Computed values

AgCuO2 [P21/c] by PET-OMat-S (machine-learned potential) => mean atomic volume 12.1 Å^3/atom [measured: volume = 11.88 Å³/atom (diffraction)]
Sn₄GeC₃ [Cm, #8] by r²SCAN => DOS near EF (about ±0.4 eV) 0.183 states/eV per atom
Sc₂Bi₂Sb₂Te₉ [Cm, #8], freestanding sheet, 2-layer stack by r2SCAN+D3(BJ) (remark: doubtful) => directional harmonic mean hole mass ⟨1/mh*⟩⁻¹ 2.000 m0
BaAl₂Sn₂ [P4/nmm, #129], (100) facet, 7.6 Å slab by PET-OMAD-S (machine-learned potential) => γ_surf 0.49 J m-2
PdNi₂B [Cmcm, #63], (001) facet, 6.6 Å slab by GGA-PBEsol => vacuum work function 4.33 eV
WMoPt4 [P4/mmm] by GGA-PBEsol (remark: without LO-TO splitting) => top zone-centre optical mode 241 cm⁻¹
Mg2B [P-3m1], (11-20) surface, 7.8 Å film by r²SCAN => average nearest-neighbor distance 2.387 angstrom, slab thickness d between the centres of the outermost atoms 6.675 angstrom, shortest interatomic contact 1.601 angstrom
Al₆BAs₇ [R3m, #160], Si replacing B (SiB), 1 out of 4 by r²SCAN => lattice constant a 3.964 angstrom, unit cell dimension c 67.65 angstrom, mean distance between the dopant and the closest atom 2.369 angstrom, volume change per atom 1.221 %
HfTaFe₄ [F4̄3m, #216], neutral Ta vacancy defect (VTa), calculated in a cell of 24 atoms by GGA-PBEsol (remark: doubtful) => M_tot per cell 23.13 μ_B
Y₂SiSe [R3̄m, #166], (101̄0) facet, 7.0 Å slab by r2SCAN+D3(BJ) => calculated energy gap 0.00 eV
Ba3Bi2 [P-3m1] by LDA => formation enthalpy -0.96 eV atom⁻¹
Sr₄PbO₅ [I4, #79], Sn replacing Pb (SnPb), 1 out of 4 by r2SCAN0 => calculated widest gap in the density of states around EF 4.341 eV, calculated energy gap between occupied and unoccupied states 4.341 eV